According to r2SCAN+U, Cr2O3 (space group Pbcn, no. 60) has an atomic volume of 9.4 A^3/atom. As measured, Cr2O3 (R-3c) has a volume of 9.66 Å³/atom (diffraction).

According to HSEsol, MgCuLaSe3 (space group Cmcm, no. 63) has a theoretical smallest direct gap of 1.94 eV, a ρ_calc of 6.04 g cm⁻³ and an energy relative to the most stable decomposition products of 9 meV/atom.

At the r2SCAN+rVV10 level, Ba(OH)2·H2O (space group Cm) shows a ρ_calc of 3.70 g cm⁻³, an energy relative to the most stable decomposition products of 46 meV/atom and an E_coh of 4.13 eV/atom. In the lab, Ba(OH)2(H2O) (phase not stated) shows a density of 3.743 g/cm³ (298 K).

According to r2SCAN, CoFeBaAs2 (space group I-4m2, no. 119) has a ρ_calc of 6.43 g cm⁻³, an energy relative to the most stable decomposition products of 47 meV/atom, an E_coh of 4.08 eV/atom and a N(E_F) of 0.39 per eV per atom.